DFT results

When SrMg2As2 in P-3m1 is calculated with DFT (r2SCAN), the mean atomic volume is 25.0 Å3/atom. When W2SO9 in No. 123 is calculated with DFT-PBE, the mean atomic volume is 13.1 Å3/atom. We ran DFT-PBEsol on scandium orthoaluminate in No. 155 (R3 ordered phase, 43% dissimilar pairs) and found that its mean atomic volume is 10.0 Å3/atom. Measurements on ScAlO3 (Pnma) find a volume of 9.30 Å³/atom (283 K, diffraction). We ran GFN1-xTB (tight binding) on NbV4C3 in No. 194 (under an applied pressure of 5 GPa) and found that its mean atomic volume is 9.8 Å3/atom. We ran rev-vdW-DF2 on CrAlO2Cl2 in No. 25 (+3% uniaxial strain parallel to [010]) and found that its mean atomic volume is 15.6 Å3/atom. We ran DFT (r2SCAN) on wurtzite CdS in P63mc and found that its mean atomic volume is 25.3 Å3/atom. As measured, it has a volume of 25.12 Å³/atom (diffraction). When KZnLuH6 in No. 156 is calculated with MACE-MPA-0 (machine-learned potential), the mean atomic volume is 10.1 Å3/atom. We ran DFT-PBE on LaCrO3 in P63/mmc and found that its mean atomic volume is 14.3 Å3/atom. Measurements on LaCrO3 (Pnma) find a volume of 11.71 Å³/atom (298 K, diffraction).